{"formula": "K3RbGe2As4", "sg": "Cm", "case": "-1% uniaxial strain along [100]", "xc": "GGA-PBEsol", "calculated band gap [eV]": 0.8}
{"formula": "AlNiRuMo", "sg": "#216", "xc": "HISS", "calculated band gap [eV]": 0.0}
{"formula": "HgNa2Se2", "sg": "#139", "case": "(001) biaxial strain, ε_∥ = +1.6%, ε_⊥ = 0", "xc": "evGW0@PBEsol", "calculated band gap [eV]": 2.8}
{"formula": "IrYP2", "sg": "#119", "case": "using the YNiP2 cell parameters", "xc": "optB88-vdW", "calculated band gap [eV]": 0.0}
{"formula": "Pb2SeTe", "sg": "#129", "xc": "HSE", "calculated band gap [eV]": 0.8, "observed": "PbSe0.5Te0.5 (alloy, Fm-3m): band gap = 0.3 eV (300 K, optical gap)"}
{"formula": "PdB", "sg": "#63", "case": "using the NiB cell parameters", "xc": "LDA", "calculated band gap [eV]": 0.0}
{"formula": "Sc4As3S", "sg": "#65", "case": "ε_biax = -2% in the (001) plane", "xc": "HSE", "calculated band gap [eV]": 0.0}
{"formula": "RhSb", "sg": "P213", "xc": "MS-B86bl", "calculated band gap [eV]": 0.0}
{"formula": "Mg4S2SeTe", "sg": "R3m", "xc": "GGA-PBEsol", "calculated band gap [eV]": 1.3}
{"formula": "BaSnZnSb2", "sg": "Cmc21", "case": "at 2 GPa", "xc": "HSE", "calculated band gap [eV]": 0.0}
{"formula": "InAlW2O8", "sg": "#8", "xc": "HSE", "calculated band gap [eV]": 2.0}
{"formula": "Bi2SrO6", "sg": "#162", "xc": "LDA", "calculated band gap [eV]": 1.3, "observed": "optical gap = 1.93 eV (diffuse reflectance)"}
{"formula": "silver indium disulfide", "sg": "#31", "xc": "rev-vdW-DF2", "calculated band gap [eV]": 0.0, "observed": "AgInS2 (chalcopyrite, I-42d): band gap = 1.9 eV (direct, at unspecified low temperature, electroreflectance)"}
{"formula": "InAg2NaCl6", "sg": "#146", "xc": "RS-DDH", "calculated band gap [eV]": 4.5}
{"formula": "magnesium dioxide", "sg": "#58", "xc": "HSE", "calculated band gap [eV]": 5.8, "observed": "MgO2 (Pa-3): optical gap = 4.41 eV (nanostructure, UV-Vis absorption)"}
{"formula": "GaNaRb2I4", "sg": "#10", "xc": "HSE", "calculated band gap [eV]": 3.8}
{"formula": "Pb2HgBeAs4", "sg": "#121", "case": "using the BeHgSn2As4 cell parameters", "xc": "HSE", "calculated band gap [eV]": 0.0}
{"formula": "Cd2AgCuBa2S5", "sg": "#8", "xc": "HISS", "calculated band gap [eV]": 2.6}
{"formula": "Sn5S2Se2Te", "sg": "#160", "case": "(10-10) biaxial strain, ε_∥ = +2.4%, ε_⊥ = 0", "xc": "HSE03", "remark": "doubtful: the cells may differ in a second way, such as a distortion that only some of them made, so their differences needn't come from the stated change", "calculated band gap [eV]": 0.3}
{"formula": "BaAl2O4", "sg": "Ama2", "xc": "SCAN+rVV10", "calculated band gap [eV]": 4.4, "observed": "BaAl2O4 (P63): band gap = 5.8 eV (approximate)"}
{"formula": "Na2LiAlH6", "sg": "Fm-3m", "xc": "TASK", "calculated band gap [eV]": 5.2}
{"formula": "K3Cl2Br", "sg": "#164", "xc": "GGA-PBEsol", "calculated band gap [eV]": 4.6}
{"formula": "MgHg3O4", "sg": "I4/mmm", "xc": "TASK", "calculated band gap [eV]": 0.0}
{"formula": "CsC", "sg": "#189", "xc": "DD-PBE0", "calculated band gap [eV]": 5.6}
{"formula": "barium carbonate", "sg": "#40", "xc": "DD-r2SCANH", "calculated band gap [eV]": 8.0}
{"formula": "zirconium(IV) molybdate", "sg": "#31", "xc": "LDA", "calculated band gap [eV]": 3.1}
{"formula": "BiCuK2", "sg": "#63", "xc": "HSE", "calculated band gap [eV]": 1.2}
{"formula": "Cd6SeS3Te2", "sg": "C2", "xc": "HSE", "calculated band gap [eV]": 1.4}
{"formula": "ZnTe", "sg": "F-43m", "case": "-1.6% uniaxial strain along [111]", "xc": "HSE", "calculated band gap [eV]": 2.2, "observed": "unstrained ZnTe (cubic, F-43m): band gap = 2.2 eV (298 K)"}
{"formula": "beta-trisilicon tetranitride", "case": "at 3 GPa", "xc": "LDA", "calculated band gap [eV]": 4.2, "observed": "Si3N4 (amorphous) at ambient pressure: band gap = 5.0 eV (stoichiometric)"}
{"formula": "Al5GaPAs5", "sg": "#156", "xc": "MS2", "calculated band gap [eV]": 1.7}
{"formula": "VRh2Pd", "sg": "P4/mmm", "xc": "HSEsol", "calculated band gap [eV]": 0.0}